First-principles data

C40 HfSn2 by r²SCAN → magnetic moment per atom 0.00 μB/atom
Ba2CuO2Br [R-3m] by GGA-PBE → calculated density 4.68 g/cm3, E_hull (compound itself excluded from the hull) -64 meV per atom, cohesive energy of the solid 4.56 eV per atom
BiBO3 (bismuth orthoborate) [Pna21] by r2SCAN+rVV10 → cell volume per atom 11.8 Å^3/atom [measured: BiBO3 (P21/c): volume 13.07 Å³/atom (diffraction)]
Cs2KYBr6 [P42/m] by HSE → calculated band-gap energy 5.35 eV
(CO2)(Br2) [C2/m] by r2SCAN+rVV10 → calculated density 2.76 g/cm3, cohesive energy of the solid 4.03 eV per atom
rock-salt BaO [Fm-3m] by HSEsol → cell volume per atom 20.5 Å^3/atom
Li4V2O7 [C2/m] by GGA-PBE → calculated density 2.22 g/cm3, cohesive energy of the solid 5.40 eV per atom
SrSnSiO5 [C2/c] by r²SCAN → calculated band-gap energy 4.00 eV
Cs2TcI4Cl2 [I4/mmm] by r2SCAN+rVV10 → maximum local magnetic moment 2.09 Bohr magnetons, magnetisation μ0M 0.00 T, energy gain of the FM state over the most stable alternative spin configuration -11 meV per magnetic atom
Lu3YN4 [P4/mmm] by r²SCAN → elastic shear modulus 146.9 GPa, Young's modulus 347 GPa
RbSb [P212121] by r²SCAN → formation energy from the elements -0.58 eV per atom [measured: formation enthalpy -100 kJ/mol (298.15 K, National Bureau of Standards selected value)]
Sr2Rh3Pd [R-3m] by GGA-PBEsol → formation energy from the elements -0.30 eV per atom
FeO (iron monoxide) [P-4m2] by r2SCAN+U → magnetic moment per atom 0.00 μB/atom
Tl5V2Cl9 [F222] by r2SCAN+rVV10 → calculated density 5.52 g/cm3, cohesive energy of the solid 3.48 eV per atom
La7Ir2P6 [P-3m1] by GGA-PBEsol → calculated density 6.61 g/cm3, density of states at the Fermi energy 0.35 per eV per atom
LaMnGa3 [I4mm] by r²SCAN → cell volume per atom 20.3 Å^3/atom
CoNi7 [P4/mmm] by r²SCAN → calculated density 9.26 g/cm3, E_hull (compound itself excluded from the hull) 11 meV per atom, cohesive energy of the solid 4.66 eV per atom, density of states at the Fermi energy 1.14 per eV per atom
AcCdInO4 [Pnnm] by r²SCAN → magnetic moment per atom 0.00 μB/atom
PuTc2O7 [Cmc21] by r²SCAN (remark: the magnetic order is undecided) → maximum local magnetic moment 3.79 Bohr magnetons, magnetisation μ0M 0.37 T, unsigned degree of spin polarisation at EF 82 %, energy gain of the FM state over the most stable alternative spin configuration 0.0 meV per magnetic atom
NiV2O6 [P21/c] by GGA-PBEsol → maximum local magnetic moment 1.32 Bohr magnetons, magnetisation μ0M 0.00 T, energy gain of the FM state over the most stable alternative spin configuration -9 meV per magnetic atom
Bi2HgTe3 [R-3m] by r2SCAN+rVV10 → magnetic moment per atom 0.00 μB/atom
Th2HfTe7 [P21/m] by r2SCAN+rVV10 → magnetic moment per atom 0.00 μB/atom
WOF4 (tungsten(VI) oxytetrafluoride) [I4] by r2SCAN+rVV10 → formation energy from the elements -2.81 eV per atom [measured: WOF4 (C2/m): formation enthalpy -1407 kJ/mol (298 K)]
Sr2NiFeO6 [P4/mmm] by r²SCAN → formation energy from the elements -2.04 eV per atom